Simulation summary

DFT-PBEsol run on 10H-SiC in P3m1, -2% uniaxial strain along [0001] finished: volume per atom = 10.2 Å³/atom [expt.: unstrained SiC (P3m1): volume 10.34 Å³/atom (diffraction)]
DFT (LDA) run on SiSn in P63mc finished: volume per atom = 25.9 Å³/atom
SevenNet-l3i5 (machine-learned potential) run on Sc2AlBi3 in P-6m2 finished: volume per atom = 28.0 Å³/atom
rigid-ion Morse (force field) run on CoZnO2 in P3m1 (remark: not the ground state) finished: volume per atom = 11.8 Å³/atom
DFT-PBEsol run on Zn6S5Se in P3m1, biaxial ε∥ = +1.5%, (0001) plane finished: volume per atom = 20.1 Å³/atom
PET-OMAD-S+D3(BJ) (machine-learned potential) run on W4S3Se5 in P3m1, ordered P3m1 structure with 10% unlike-atom pairs finished: volume per atom = 17.9 Å³/atom
DFT-r2SCAN run on TaCu5 in P6322 finished: volume per atom = 12.7 Å³/atom
DFT-PBE run on Zn4SbB3O10 in Cm, +3% [100] uniaxial strain finished: volume per atom = 12.1 Å³/atom
DFT-r2SCAN run on LaAgOS in P3m1, +1.2% [1-100] uniaxial strain finished: volume per atom = 22.2 Å³/atom [expt.: unstrained LaAgOS (P4/nmm): volume 18.53 Å³/atom (diffraction)]
PET-OMat-S (machine-learned potential) run on Ga6N3P2As in P3m1, -2.4% biaxial strain in the (0001) plane finished: volume per atom = 15.9 Å³/atom
DFT (LDA) run on WRe3O12 in Pmm2 finished: volume per atom = 11.8 Å³/atom
PET-OMAD-S (machine-learned potential) run on Al8P4Sb3As in R3m, biaxial ε∥ = -1.5%, (0001) plane finished: volume per atom = 23.2 Å³/atom
DFT-PBEsol run on CTi3O8 in R3m finished: volume per atom = 19.7 Å³/atom
PET-MAD-S 1.6 (machine-learned potential) run on NbW2Mo in Cmm2, biaxial ε∥ = -1%, (010) plane finished: volume per atom = 16.2 Å³/atom
PET-OMat-S (machine-learned potential) run on Cd5ZnSSe5 in Pm finished: volume per atom = 28.1 Å³/atom
DFT-PBEsol run on HfSiC2 in P3m1 finished: volume per atom = 13.0 Å³/atom